DFT results

Compound; Space group; System; Functional; Remark; Result; measured
Sr-Mg-In-Al compound SrMgInAl2; No. 44; neutral interstitial O (O_{i}), 25-atom supercell; r2SCAN meta-GGA; -; density of states within about 0.4 eV of the Fermi level 0.262 states/eV per atom; -
SnSi10C; No. 6; Ga on the Si site (GaSi) (site 10 of 10), 1 in every 40 substituted; GAM; doubtful: it includes the strain energy of another functional's geometry; substitution energy 0.83 eV; -
CdZn4S2Se3; No. 160; -; Stillinger-Weber (force field); -; volume 22.6 Å³ per atom; -
alpha-V2O5; No. 59; -; SOGGA; doubtful: it includes the strain energy of another functional's geometry; formation energy -2.28 eV per atom; formation enthalpy -1551 kJ/mol (powder, 298 K, standard enthalpy quoted from the CRC Handbook)